Computed values

## Mn₃Ta₂O₈ in I4₁/a
optB86b-vdW results
remark: in its own antiferromagnetic order
net magnetization: 0.00 Bohr magnetons per atom

## LuFe₂O₄ in R3̄m
PBEsol results
longitudinal sound speed: 5.80 km/s
transverse sound velocity: 2.81 km/s
Θ_D: 413 K

## B2 MgAg
PBE results
incompressibility: 64 GPa
measured: bulk modulus = 66.2 GPa (beta', single crystal, 250 K, from single-crystal elastic constants)

## rock-salt yttrium monosulphide in Fm3̄m
r2SCAN results
atomization energy per atom: 5.79 eV/atom

## Rh₂Si in Pnma
r²SCAN+D4 results
cell length a: 5.419 Å
cell length b: 3.912 Å
cell parameter along the c axis: 7.354 Å
measured: a = 5.41, b = 3.93, c = 7.38 Å (X-ray diffraction, on the paper's own axes)

## CsCl-type TmCd
vdW-DF-cx results
incompressibility: 69 GPa

## holmium(III) phosphate in I4₁/amd
PBEsol, at 300 K with vibrations, on the crystal relaxed again in that results
average volume per atom: 11.8 Å3/atom
measured: volume = 11.86 Å³/atom (diffraction)

## EuCdGeS4 in Ama2
RPBE results
ΔH_f: -0.92 eV/atom

## K2Cd(CN)4 in Fd-3m
BEEF-vdW results
elastic modulus C33: 20.5 GPa
elastic modulus C44: 2.1 GPa
elastic modulus C66: 2.1 GPa

## manganese(II) aluminate spinel in Fd3̄m
LDA results
ΔH_f: -2.81 eV/atom
measured: formation enthalpy = -2100 kJ/mol (298 K)

## A15 Ti3Ir in Pm-3n
LAK results
net magnetization: 0.10 Bohr magnetons per atom

## K₂CuNbS₄ in Fddd
AM05 results
average volume per atom: 26.8 Å3/atom
measured: volume = 26.50 Å³/atom (diffraction)

## cobaltous bromide in P3̄m1
PBEsol results
average volume per atom: 23.5 Å3/atom

## tetragonal zircon bismuth vanadium tetraoxide in I4₁/amd
r²SCAN+D4 results
cell length a: 7.279 Å
cell parameter along the c axis: 6.435 Å
measured: a = 7.3, c = 6.457 Å (zircon)

## monoclinic dibarium titanate
optB86b-vdW results
calculated E_g^dir: 4.42 eV

## NbMn₂ in P6₃/mmc
revPBE results
average volume per atom: 13.5 Å3/atom

## ZrSeS in P3m1
B3LYP results
remark: it relaxed far from the starting structure
calculated E_gap: 2.02 eV
measured: ZrSeS (alloy, P-3m1): band gap = 1.32 eV (optical absorption)

## cotunnite-type calcium dihydride in Pnma
OFR2 results
ΔH_f: -0.64 eV/atom
measured: formation enthalpy = -181 kJ/mol, or -0.627 eV/atom

## Tl₂TeBr₆ in P4/mnc, r2SCAN+rVV10 optimized structure
DD-RSH-CAM with spin-orbit coupling results
calculated E_gap: 3.04 eV
measured: optical gap = 2.06 eV (optical)

## spinel cadmium thioindate
PBE0 results
cell length a: 10.899 Å
measured: a = 10.819 Å (spinel)

## Pd2MnSn in Fm-3m
r²SCAN0 results
cell length a: 6.401 Å
measured: a = 6.38 Å (L21, 298 K)

## europium hexaboride in Pm3̄m
PBE0 results
average volume per atom: 10.3 Å3/atom
measured: volume = 10.51 Å³/atom (diffraction)

## Heusler Co₂FeGa
PBEsol results
cell length a: 5.636 Å
measured: a = 5.737 Å (L2_1)

## CuAs2O4 in P42/mbc
rVV10 results
cell length a: 8.692 Å
cell parameter along the c axis: 5.705 Å
measured: a = 8.57 Å (trippkeite, X-ray powder diffraction)